Calculated properties

## inverse perovskite PbCa3O
HSE03 results
theoretical bandgap energy: 0.2 eV

## SnCo6GeSi (No. 174)
GGA-PBE results
theoretical bandgap energy: 0.0 eV

## Hg3Pb2S5 (No. 119)
GGA-PBEsol results
theoretical bandgap energy: 0.5 eV

## MoTiGe4 (No. 13), fixed TiMoSi4 cell
GGA-PBE results
theoretical bandgap energy: 0.0 eV

## TaGaSe4 (No. 10), [001] axis strained uniaxially by +1.5%
PBE+D3(BJ) results
theoretical bandgap energy: 0.0 eV

## SnGeSe2 (No. 160)
HSE06@PBE results
remark: doubtful: the step to a band edge, which was taken from another method's bands, may not hold here
theoretical bandgap energy: 0.3 eV

## WSiC2 (No. 156)
r2SCAN+rVV10 results
theoretical bandgap energy: 0.0 eV

## GeSiO4 (No. 20), [001] axis strained uniaxially by +1%
GGA-PBE results
theoretical bandgap energy: 4.2 eV

## sodium nitrate (NaNO3) (No. 160), fixed AgNO3 cell
revTPSS results
theoretical bandgap energy: 2.9 eV

## HfSSe (No. 11)
HSE06@PBE results
theoretical bandgap energy: 1.5 eV

## SnZnO2 (No. 99)
HSE06@PBE results
theoretical bandgap energy: 1.8 eV

## AlNbTiC (No. 164), +1.5% biaxial strain parallel to (0001), zero out-of-plane strain
GGA-PBEsol results
theoretical bandgap energy: 0.0 eV

## Sc2TeSe (No. 156)
PBE+D3(BJ) results
theoretical bandgap energy: 0.0 eV

## Cd4Mg2Se3Te3 (No. 156)
GGA-PBEsol results
theoretical bandgap energy: 0.4 eV

## Zn5MgSe6 (No. 156), +0.8% (10-10) biaxial strain
HSE06@PBE results
theoretical bandgap energy: 2.5 eV

## W2Se3S (No. 8), +1.5% (100) biaxial strain
PBE+D3(BJ) results
theoretical bandgap energy: 0.8 eV

## Sn3GeS4 (No. 8)
r²SCAN results
theoretical bandgap energy: 0.8 eV
experiment: Ge0.25Sn0.75S (Pnma): band gap = 1.27 eV (nanostructure, diffuse reflectance)

## SnGe2Te3 (No. 123), at a pressure of 8 GPa
HSE results
theoretical bandgap energy: 0.0 eV

## ZrSiC2 (P63mc), -3% biaxial strain in the (0001) plane
PBE0 results
theoretical bandgap energy: 2.1 eV

## Bi2OsFeI2 (No. 10)
GGA-PBEsol results
theoretical bandgap energy: 0.0 eV

## Ga2YLaO6 (No. 155)
HSE06@PBE results
theoretical bandgap energy: 5.1 eV

## cadmium pyrovanadate (Cd2V2O7) (No. 227), fixed Cd2Ta2O7 cell
GGA-PBEsol results
theoretical bandgap energy: 1.3 eV

## Ti2PbBaO6 (No. 25)
BLYP results
theoretical bandgap energy: 2.1 eV

## CuAuO (No. 67)
GGA-PBE results
theoretical bandgap energy: 0.2 eV